Computed values

Compound & Space group & System & Method & Cell volume per atom [Å3/atom] & observed \\
\hline
rubidium sodium sulfide RbNaS & P-6m2, #187 & - & r2SCANh & 30 & RbNaS (P4/nmm): volume 27.78 Å³/atom (diffraction) \\
Pt7Ni & Fm-3m & -1% biaxial strain in the (001) plane & MEAM (force field) & 14 & - \\
LaY$_{3}$PSbBi$_{2}$ & Pm, #6 & - & DFT-HSE06 & 30 & - \\
zinc-blende CdS & - & (111)-plane biaxial strain: +2% & DFT-PBEsol & 25 & unstrained CdS (F-43m): volume 24.81 Å³/atom (diffraction) \\